DFT (PBEsol) run on Si (Ia-3), -3% biaxial strain in the (001) plane finished: volume = 17.2 Å³/atom; vs experiment: unstrained Si (Ia-3): volume 18.26 Å³/atom (diffraction)
GFN1-xTB (tight binding) run on Zr3S2Se4 (R3, #146) (remark: doubtful: it relaxed to a cell whose proportions differ from the given one's by over 8%) finished: volume = 23.5 Å³/atom
PBEsol+SOC run on CaPtAs (P-6m2, #187) finished: formation energy = -0.98 eV/atom
vdW-DF run on ZnIn2SiO6 (R-3, #148) (remark: doubtful: it includes the strain energy of another functional's geometry) finished: formation energy = -1.76 eV/atom
r²SCAN+D3(BJ) run on ScI3 (R-3, #148), -1.5% biaxial strain in the (0001) plane finished: volume = 37.3 Å³/atom
vdW-DF3-opt1 run on TaV2C2 (R-3m, #166) finished: density of states within about 0.2 eV of the Fermi level = 0.518 states/eV per atom
r2SCAN meta-GGA run on In4AlP5 (Imm2, #44) finished: calculated band gap = 1.44 eV; vs experiment: Al0.2In0.8P (P63mc): band gap 1.8 eV (nanostructure, 300 K, broad cathodoluminescence peak assigned to the shell)
r²SCAN+rVV10 run on Mn2CoAl (F-43m, #216) (remark: doubtful: the run may have ended in a false, metastable or unconverged electronic or spin state) finished: largest spin moment on one atom = 3.656 μB
DFT (PBEsol) run on Sr3Ca3SnS8 (R-3m), +1.5% uniaxial strain along [11-20] (remark: without LO-TO splitting) finished: highest zone-center phonon frequency = 266 cm-1
DFT (PBEsol) run on BaPtAl2 (R-3m, #166) finished: resistivity times mean free path, ρλ (mean over directions) = 12.07 10⁻¹⁶ Ω m², resistivity times mean free path, ρλ (in the basal plane) = 9.526 10⁻¹⁶ Ω m², resistivity times mean free path, ρλ (along c) = 25.87 10⁻¹⁶ Ω m², Poisson's ratio (Hill average) = 0.268, longitudinal speed of sound in a polycrystal = 4.037 km/s, transverse speed of sound in a polycrystal = 2.272 km/s
PET-MAD-S 1.6+D3(BJ) (machine-learned potential) run on BeNbOsGa (F-43m) finished: formation energy = -0.13 eV/atom
PBE0 run on In5AlAs6 (R3, #146) finished: calculated band gap = 1.36 eV
HSEsol run on V3Mo3Ge2 (R32) finished: calculated band gap = 0.00 eV
BEEF-vdW run on MgZr3Ir2NiAl2 (Amm2, #38) finished: density of states within about 0.2 eV of the Fermi level = 0.677 states/eV per atom
DFT (PBEsol) run on Ag2SeS (Cm) finished: volume = 19.7 Å³/atom
HSE06 hybrid DFT run on CdZn3Se2Te2 (Pm, #6), -3.6% biaxial strain in the (010) plane finished: calculated band gap = 1.48 eV
DFT (PBEsol) run on SrV2O6 (C2/m, #12) (remark: doubtful) finished: mean electron effective mass = 5.32 m_e
DFT (PBEsol) run on ScIrNiIn (F-43m, #216) finished: lowest optical phonon at the zone centre (negative if imaginary) = 124.7 cm⁻¹
r2SCAN meta-GGA run on CoIr2NiSi2 (I-4, #82) finished: volume = 13.5 Å³/atom
r2SCAN meta-GGA run on Sc2TeSe3 (P1, #1) finished: highest zone-centre vibration of the computed cell = 281.9 cm⁻¹, energy of mixing from ScSe2 and ScTe2 in the C2/m structure = 16.18 meV/atom
vdW-DF-C09 run on HfTiPd2Cu2Al2 (P-4m2) finished: density of states within about 0.2 eV of the Fermi level = 0.463 states/eV per atom
DFT (PBEsol) run on PtCu3 (P63/mmc, #194) finished: bulk modulus = 194 GPa
rigid-ion Morse (force field) run on cotunnite-type ZrO2 (Pnma, #62) finished: volume = 10.4 Å³/atom; vs experiment: ZrO2 (P21/c): volume 11.88 Å³/atom (diffraction)
mBEEF run on In2AlGaP3As (Cm) finished: energy of mixing from In2Ga2P3As and In2Al2P3As in the Cmm2 structure = 1.137 meV/atom
rVV10 run on TaWSe3Te (P3m1, #156) finished: lowest optical phonon at the zone centre (negative if imaginary) = 18.47 cm⁻¹
PET-OMAD-S (machine-learned potential) run on YScN2 (Cmmm, #65) finished: shear modulus (Hill average) = 131.6 GPa, Young's modulus (Hill average) = 314.7 GPa, Poisson's ratio (Hill average) = 0.196, longitudinal speed of sound in a polycrystal = 8.134 km/s, transverse speed of sound in a polycrystal = 5.002 km/s, elastic Debye temperature = 702.9 K
vdW-DF-C09 run on Ta5VSe4 (Cmmm) (remark: doubtful) finished: density of states within about 0.4 eV of the Fermi level = 0.519 states/eV per atom
vdW-DF3-opt2 run on CuGeAsTe (R3m, #160) finished: volume = 25.0 Å³/atom
DFT (PBEsol) run on Ti3Ir2NiZn3 (P-62m, #189) (remark: without LO-TO splitting) finished: highest zone-center phonon frequency = 290 cm-1
r2SCAN meta-GGA run on Na2In3Cl5 (C2/m, #12) finished: volume = 27.7 Å³/atom
MACE-MPA-0 (machine-learned potential) run on scheelite SrWO4 (I41/a, #88), +1.5% uniaxial strain along [110] finished: energy relative to the unstrained cell = 0.853 meV/atom, uniaxial stress, positive in tension = 1.163 GPa
r2SCAN meta-GGA run on Zn2LaPtGa (I4mm) finished: density of states within about 0.2 eV of the Fermi level = 0.588 states/eV per atom, Drude plasma energy (mean over directions) = 5.160 eV, Drude plasma energy (in the basal plane) = 5.224 eV, Drude plasma energy (along c) = 5.029 eV, resistivity times mean free path, ρλ (mean over directions) = 11.57 10⁻¹⁶ Ω m², resistivity times mean free path, ρλ (in the basal plane) = 10.77 10⁻¹⁶ Ω m²